How well do first-principles methods describe Nd2Co7B3 (P6/mmm)?

Volume
- calculated, r²SCAN: 11.96 Å³/atom
- experiment: 12.12 Å³/atom (diffraction)